Simulation summary

tetragonal Al3Zr (-1% biaxial strain in the (001) plane) was studied in EAM (force field), where its elastic strain energy equals 0.401 meV per atom and its mean in-plane normal stress in the tension-positive convention equals -0.383 GPa.
BaKI3 (P4/mbm) was studied in r²SCAN, where its formation energy from the elements equals -1.97 eV atom⁻¹.
Within r2SCAN+D4, Al2GaInSb4 (Pmm2) is found to have an average electron effective mass of 0.14 m₀.
Within PBE, CoFeB2 (Amm2) is found to have a N(E) within ~0.2 eV of EF of 0.630 states/eV per atom, an avg. Fermi velocity vF of 2.048 10⁵ m/s, a degree of spin polarisation around EF of -31.03 % and a largest local magnetic moment (spin contribution) of 0.989 μB.
Ga3AlN4 (Cm) (+3% uniaxial strain along [001], other dimensions held) was studied in HSE06@PBE, where its calculated direct band gap equals 3.441 eV. As measured, Ga3AlN4 (alloy, P63mc) has a band gap of 3.95 eV (film, 106 nm, 300 K, spectroscopic ellipsometry).
Within LDA, NbMo4 (R-3m) is found to have a calculated band-gap energy of 0.00 eV.
Within PBEsol, NbZrHfN3 (I4mm) (+0.8% biaxial strain in the (001) plane) is found to have a volume of 11.4 A^3/atom.
Within PBE, Li7Ge2 (Cmmm) is found to have a N(E) within ~0.4 eV of EF of 0.144 states/eV per atom, a Hill shear modulus of 26.72 GPa, an isotropic Young's modulus in the Voigt–Reuss–Hill (VRH) scheme of 62.23 GPa, a polycrystalline Poisson's ratio ν (Hill average) of 0.165, an aggregate compressional wave velocity VP of 5.310 km s⁻¹ and a vt (polycrystal) of 3.365 km s⁻¹.
Mo4Se5S3 (Cm) was studied in rev-vdW-DF2 (remark: doubtful), where its average electron effective mass equals 0.62 m₀.
Within WC, Ga7AlSb3As5 (Cm) is found to have a formation energy from the elements of -0.24 eV atom⁻¹.
Within BLYP, Al3Mn (Pm-3m) (remark: without LO-TO splitting) is found to have a highest optical phonon frequency at Γ of 338 cm⁻¹.
Within PBE, IrPd3La2Si4 (P4mm) (on the lattice of La2Pd3IrGe4) is found to have a N(E) within ~0.2 eV of EF of 0.579 states/eV per atom.